[LDA] ordered WSe1.5Te0.5 in P3m1: mean atomic volume = 20.6 A^3/atom
[LDA] Ti4V3N7 in C2/m, +2% uniaxial strain along [100]: mean atomic volume = 8.8 A^3/atom
[GGA-PBE] BaSrHf2O6 in P4/mmm, P4/mmm order with 33% unlike pairs: mean atomic volume = 14.5 A^3/atom
[GGA-PBE] Sr3AsBi in Pm-3m: mean atomic volume = 40.7 A^3/atom
[GGA-PBE] Sc4N3F3 in C2: mean atomic volume = 13.1 A^3/atom
[r²SCAN] Nb2AsP in Cm, -4.5% uniaxial strain along [100]: mean atomic volume = 16.4 A^3/atom
[GGA-PBEsol] CoPt in Pm-3m, at 6 GPa: mean atomic volume = 12.8 A^3/atom [measured: CoPt (P4/mmm) at ambient pressure: volume = 13.34 Å³/atom (diffraction)]
[GGA-PBE] ordered Hg0.5Zn0.5S0.5Te0.5 in R3m, at 2 GPa: mean atomic volume = 27.0 A^3/atom
[PBE+U] AgPdV2F11 in P-1: mean atomic volume = 14.1 A^3/atom
[GGA-PBEsol] Nb2W5 in C2/m, -1% biaxial strain in the (010) plane: mean atomic volume = 15.9 A^3/atom
[PET-OMAD-S (machine-learned potential)] SnTiO3 in Amm2: mean atomic volume = 12.4 A^3/atom
[LDA] rutile RhO2, uniaxially strained by +2.25% along [110]: mean atomic volume = 10.2 A^3/atom